Simulation summary

At the DFT (r2SCAN) level, Na4Mg(SCN)6 [P-31c] shows a field gradient Vzz (Mg) of -0.172 ×10²¹ V/m², a field gradient's asymmetry (Mg) of 0.00, a quadrupole coupling size (Mg) of 0.830 MHz, a highest NQR line (Mg) of 0.249 MHz, a field gradient Vzz (C) of -3.49 ×10²¹ V/m² and a field gradient's asymmetry (C) of 0.15.
According to DFT (r2SCAN), ReOs3 [P63/mmc] has a states at the Fermi level of 0.55 per eV per atom.
At the DFT (r2SCAN) level, Ti2AuC [R-3m] shows a shear modulus of 78.6 GPa, a Young's modulus of 204 GPa, a Poisson ratio of 0.30, a density of 9.11 g/cm³, a hydrostatic bulk modulus of 171 GPa and a universal anisotropy index of 0.99.
At the DFT (r2SCAN) level, NaYB12 [Fm-3m] shows a states at the Fermi level per eV per atom of its element (Y 4d) of 0.13 and a states at the Fermi level per eV per atom of its element (B 2p) of 0.037.
At the DFT (r2SCAN) level, RbY(NH2)4 [C2/c] shows an electrons per atom (filled shells, Rb 4p) of 6.0, a band centre from the valence band top (filled shells, Rb 4p) of -10.00 eV, an electrons per atom (filled shells, Y 4d) of 1.2, a band centre from the valence band top (filled shells, Y 4d) of -2.16 eV, an electrons per atom (filled shells, N 2p) of 4.4 and a band centre from the valence band top (filled shells, N 2p) of -2.62 eV.
At the DFT (r2SCAN) level, Mg3Cu2Ga [Fd-3m] shows a permittivity at 633 nm (ε1) of -27 and a permittivity at 633 nm (ε2) of 28.
At the DFT (r2SCAN) level, LuRuO4 [P21/c] shows a hole mass (along b) of 3.6 m_e, a hole mass (along c) of 5.2 m_e and a hole mass (normal to the bc plane) of 14 m_e.
According to r²SCAN+rVV10 shifted to the HSE06 gap, C17H18N2O3 [P-1] has an onset of direct absorption at 1 per μm of 3.32 eV, a calculated onset above band gap of 0.09 eV, an onset of direct absorption at 10 per μm of 3.32 eV, a direct absorption at 589 nm of 0.00 per μm and an efficiency of an ideal solar cell 0.5 μm thick by direct absorption of 2.1 %.
According to DFT (r2SCAN), Sc2ZrAu4Zn2 [Amm2] has a colour CIELAB (L*) of 80, a colour CIELAB (a*) of 0.00, a colour CIELAB (b*) of 7 and a colour CIELAB (C*) of 7.
According to r²SCAN+U, PuO3 [Pm-3m] has a net magnetic moment of 0.00 μB/atom.
At the DFT (r2SCAN) level, Sc4Ni7Ge6 [Im-3m] shows a formation energy of -0.67 eV/atom.
According to DFT (r2SCAN), W3Al4 [I4/mmm] has a nearest neighbours (W–W) of 2.67 Å and a nearest neighbours (W–Al) of 2.69 Å.
At the r²SCAN+U+rVV10 level, Cs2CaMnI6 [P-3m1] shows a field gradient Vzz (Cs) of 2.23 ×10²¹ V/m², a field gradient's asymmetry (Cs) of 0.00, a quadrupole coupling size (Cs) of 0.185 MHz, a highest NQR line (Cs) of 0.040 MHz, a field gradient Vzz (Ca) of -0.53 ×10²¹ V/m² and a field gradient's asymmetry (Ca) of 0.00.
At the DFT (r2SCAN) level, Ti2NbAu [P4/mmm] shows a mean Bader basin volume (Ti) of 11.2 Å³, a mean Bader basin volume (Nb) of 19.8 Å³ and a mean Bader basin volume (Au) of 24.7 Å³.
According to DFT (r2SCAN), PtAg4 [C2/m] has a volume of 16.8 Å³/atom.
At the DFT (r2SCAN) level, Rb2CdHf3O8 [R3m] shows a formation energy of -2.92 eV/atom.
At the DFT (r2SCAN) level, La2NiSn [Pnma] shows an electrons per atom (filled shells, Sn 5s) of 1.4, a band centre from the Fermi level (filled shells, Sn 5s) of -7.07 eV, an electrons per atom (filled shells, Sn 5p) of 3.1 and a band centre from the Fermi level (filled shells, Sn 5p) of -1.63 eV.
At the DFT (r2SCAN) level, Na4Ga3Ge3O12Br [P-43n] shows a quadrupole coupling size (Ga) of 1.31 MHz, a highest NQR line (Ga) of 0.657 MHz, a field gradient Vzz (Ge) of 0.55 ×10²¹ V/m², a field gradient's asymmetry (Ge) of 0.00, a quadrupole coupling size (Ge) of 2.61 MHz and a highest NQR line (Ge) of 0.435 MHz.
At the r²SCAN+rVV10 level, Rb3TlAs2 [Ibam] shows an energy above hull of 23 meV/atom, a cohesive energy of 2.28 eV/atom, a density of 4.59 g/cm³ and a formation energy with spin-orbit coupling of -0.451 eV/atom.
According to DFT (r2SCAN), Pt2Si3 [Pnma] has a states at the Fermi level of 0.19 per eV per atom.
According to DFT (r2SCAN), Ta5Mo4Pd [P4/mmm] has a mean Bader basin volume (Ta) of 15.4 Å³, a mean Bader basin volume (Mo) of 17.7 Å³ and a mean Bader basin volume (Pd) of 19.1 Å³.
In experiments on C2H4N8O2Zn (C2/c), the volume is 10.14 Å³/atom (153 K, diffraction). According to r²SCAN+rVV10, C2H4N8O2Zn [C2/c] has a volume of 9.7 Å³/atom.
According to DFT (r2SCAN), Ba3MgZn7 [Cmcm] has a states at the Fermi level per eV per atom of its element (Ba 5d) of 1.41 and a states at the Fermi level per eV per atom of its element (Zn 3d) of 0.008.
At the DFT (r2SCAN) level, BaNiNpS3 [Cmcm] shows an effective density of valence states at 300 K of 1.4e+20 per cm³, a distance to the next valence band of its spin of 0.00 eV and a distance to the valence top of the other spin of 0.23 eV.